DFT results

## monoclinic barium bismuthate (No. 12), +2% biaxial strain in the (001) plane, other dimensions held
SevenNet-l3i5 (machine-learned potential) results
remark: without LO-TO splitting
highest phonon wavenumber at q = 0 (without LO–TO splitting): 415 1/cm
expt.: unstrained BaBiO3 (breathing-distorted perovskite, C2/m): highest zone-centre phonon = 565 cm⁻¹ (Raman scattering)

## RuNi3Si8 (Pm-3m)
HSE06 hybrid DFT results
calculated bandgap energy: 0.00 eV

## trigonal Cu₂Ga₃ (No. 164)
LDA (VWN) results
calculated bandgap energy: 0.00 eV

## NbZr2C (Cmcm), +2% biaxial strain in the (010) plane
DFT-LDA results
D(E) averaged from about 0.2 eV below to about 0.2 eV above E_F: 0.943 states/eV per atom

## tetragonal SrNbNO₂ (No. 108)
r2SCAN meta-GGA results
calculated bandgap energy: 1.76 eV
expt.: SrNbNO2 (alloy, I4/mcm): band gap = 1.9 eV (optical absorption edge)

## TaIrSi (F-43m), -3% uniaxial strain along [111]
DFT (PBEsol) results
V/N: 16.9 Å^3/atom
expt.: unstrained TaIrSi (Pnma): volume = 14.64 Å³/atom (diffraction)

## cubic ordered Sr₀.₇₅Ca₀.₂₅S (No. 221)
MACE-MPA-0 (machine-learned potential) results
Hill shear modulus: 34.53 GPa
VRH-averaged elastic modulus E: 84.61 GPa
stiffness matrix element C11: 112.2 GPa
stiffness matrix element C12: 20.83 GPa
stiffness matrix element C44: 28.60 GPa
maximum zone-centre vibrational frequency of the computational cell: 211.9 1/cm

## trigonal CaCoPtO₆ (No. 149)
r2SCAN+rVV10 results
net magnetic moment μ: 0.33 μ_B/atom